1. wurtzite Si0.5Ge0.5 in P63mc: DFT (PBEsol) average volume per atom 21.2 Å^3/atom
2. Cu5Mg3 in C222, uniaxial strain ε = +1% along [001]: DFT (PBEsol) average volume per atom 13.9 Å^3/atom
3. InLi in Pm-3m: DFT (PBEsol) average volume per atom 18.6 Å^3/atom; vs expt.: InLi (Fd-3m): volume = 19.53 Å³/atom (diffraction)
4. Al2Ga2N3Sb in Pm: PET-OMat-S (machine-learned potential) average volume per atom 14.8 Å^3/atom